mBJ run on CdHgZn2Se4 (space group No. 156) finished: calculated largest energy gap near the Fermi level = 1.357 eV, calculated energy gap between occupied and unoccupied states = 1.357 eV
HSE06+D3(BJ) run on monoclinic KO3Cl (space group P21/m) finished: calculated largest energy gap near the Fermi level = 7.208 eV, calculated energy gap between occupied and unoccupied states = 7.208 eV [expt.: band gap = 8.0 eV (reflection and photoemission yield spectra)]
HSEsol run on stishovite (SiO2) (space group P42/mnm), neutral O interstitial, 48-atom cell finished: calculated largest energy gap near the Fermi level = 7.491 eV, calculated energy gap between occupied and unoccupied states = 7.491 eV [expt.: undoped SiO2 (P42/mnm): optical gap = 8.75 eV (single crystal, 290 K, optical absorption threshold)]
HSEsol run on GaAl3N4 (space group No. 26), neutral H in an interstitial position, 32-atom cell finished: calculated largest energy gap near the Fermi level = 3.300 eV, calculated energy gap between occupied and unoccupied states = 0.000 eV [expt.: Al0.75Ga0.25N (alloy, wurtzite, P63mc): band gap = 5.25 eV (film, 300 K, deep-UV photoluminescence)]
r2SCAN0 run on Ga3AlO6 (space group No. 146), neutral Ga antisite on the Al site, 40-atom cell finished: calculated largest energy gap near the Fermi level = 6.443 eV, calculated energy gap between occupied and unoccupied states = 6.443 eV [expt.: Al0.5Ga1.5O3 (alloy, monoclinic beta, C2/m): band gap = 5.15 eV (film, XPS energy loss onset)]
HSE06@PBE run on InGa2AlO6 (space group No. 8), neutral vacancy on the O sublattice (next to 1 Al and 2 Ga), 30-atom cell finished: calculated largest energy gap near the Fermi level = 2.600 eV, calculated energy gap between occupied and unoccupied states = 2.600 eV
r2SCAN+rVV10 run on GaB2As3 (space group Imm2) finished: calculated largest energy gap near the Fermi level = 0.744 eV, calculated energy gap between occupied and unoccupied states = 0.744 eV
r2SCANh run on GaAlB2N4 (space group No. 156), Hg-for-Ga substitution, 1 in 4 (remark: doubtful) finished: calculated largest energy gap near the Fermi level = 2.732 eV, total spin magnetic moment of the cell = 1 Bohr magnetons, largest on-site spin moment = 0.234 Bohr magnetons